1. MgPb2Sn2Te5 in Imm2, orthorhombic: r²SCAN lattice constant a 4.484 Å, lattice constant b 6.402 Å, lattice constant c 22.50 Å, density 6.756 g/cm³, mean distance to the nearest neighbour 3.116 Å
2. P4Se4Br3Cl in Cm, monoclinic: PBEsol+D3(BJ) computed smallest direct gap 0.617 eV
3. Zn3Sc2Os in P4/mmm, tetragonal, fixed Mg3Sc2Os cell: HSE06 lowest optical phonon at the zone centre (negative if imaginary) 25.98 cm⁻¹
4. InGa3P4 in R3m, rhombohedral: PBEsol lowest optical phonon at the zone centre (negative if imaginary) 50.96 cm⁻¹, mean lattice thermal conductivity at 300 K 38.74 W/(m K), lattice thermal conductivity across the c axis at 300 K 43.24 W/(m K), lattice thermal conductivity along the c axis at 300 K 29.75 W/(m K), mean lattice thermal conductivity at 300 K with a single isotope of each element 40.69 W/(m K)
5. zeta′-Au5Sn, under an applied pressure of 5 GPa: PET-OMAD-S (machine-learned potential) volume 17 Å³/atom [observed: Au5Sn (R32) at ambient pressure: volume = 17.88 Å³/atom (diffraction)]
6. Al2InBNP3 in Cm: LDA (remark: doubtful: it includes the strain energy of another functional's geometry) formation energy -0.4 eV/atom
7. Ba2HfTaO6 in Fm-3m, cubic: HSE06 (remark: without LO-TO splitting) highest zone-center phonon 779 cm-1
8. In2Ga2AlSb5 in Imm2: PBEsol formation energy -0.1 eV/atom
9. Mg4IrAgSn2 in P-6m2: r²SCAN density 6.537 g/cm³, mean distance to the nearest neighbour 2.719 Å, lattice constant a 4.623 Å, lattice constant c 8.710 Å, mean distance from the Ag site to its 11 nearest neighbours 2.969 Å
10. Pd5Cd in P4/mmm, tetragonal: HSE06 (remark: without LO-TO splitting) highest zone-center phonon 206 cm-1
11. MgScIrNi in F-43m, cubic: PET-OMat-S (machine-learned potential) lowest optical phonon at the zone centre (negative if imaginary) 136.8 cm⁻¹
12. MgPd3Co2 in P-3m1, trigonal: PBEsol volume 14 Å³/atom
13. Ta2Ru in P4/mmm, tetragonal: r²SCAN+SOC density of states within about 0.2 eV of the Fermi level 0.768 states/eV per atom
14. Ti4Ni4In2SbP in I-4, tetragonal: PET-OMat-S+D3(BJ) (machine-learned potential) shear modulus (Hill average) 73.02 GPa, Young's modulus (Hill average) 185.8 GPa, elastic constant C11 236.9 GPa, elastic constant C12 82.74 GPa, elastic constant C13 87.11 GPa, elastic constant C33 238.4 GPa
15. Zr2VN3 in Amm2, orthorhombic, fixed Nb2VN3 cell: PBEsol density of states within about 0.2 eV of the Fermi level 0.489 states/eV per atom, Drude plasma energy (mean over directions) 3.599 eV, resistivity times mean free path, ρλ (mean over directions) 13.47 10⁻¹⁶ Ω m²
16. BaIrNiCu in R3m, +1.6% biaxial strain in the (0001) plane: PBEsol (remark: without LO-TO splitting) highest zone-center phonon 226 cm-1